Formula, Symmetry, Case, Functional, Remark, Electron affinity [eV], experimental value
Ca2NBr, R-3m, "(11-20) surface, 3.7 Å film", HSE06@PBE, -, 1.71, -
HfPt₂S₃Se₃, -, 2D slab, DFT (LDA), doubtful, 5.11, -
Ge₃Se₂Te, P2₁/m, "(010) surface plane, film 6.1 angstroms in thickness", HISS, -, 4.26, -
TlSbO₄, Cmmm, "(010) surface plane, film 10.8 angstroms in thickness", WC, -, 6.97, -
MgCd₃S₃Se, P3m1, "(11-20) surface plane, film 6.2 angstroms in thickness", hybrid DFT (HSE06), -, 3.51, -
CdHg₃ZnTe₅, Imm2, "(100) surface plane, film 4.5 angstroms in thickness", hybrid DFT (HSE06), -, 3.39, -
Rb₂HOBr, P2₁/m, "(100) surface plane, film 13.1 angstroms in thickness", PBEsol+D3(BJ), -, 1.20, -
Sr₂ScO₃Cl, P4/nmm, "(100) surface plane, film 10.2 angstroms in thickness", DFT (PBEsol), -, 1.58, -
Si₂CGe, C2, "(100) surface plane, film 6.9 angstroms in thickness", DFT (PBEsol), -, 4.55, -
CdS, R3m, "(11-20) surface plane, film 10.3 angstroms in thickness", DFT (r2SCAN), -, 4.19, "CdS (P63mc): electron affinity = 4.8 eV (single crystal, photoemission)"
PbCN₂, Pnma, "2D slab, 2 ML", TPSS, -, 2.38, -
LuScS₂Br₂, Pmm2, "2D slab, layer count 1", HSE06+D3(BJ), -, 4.08, -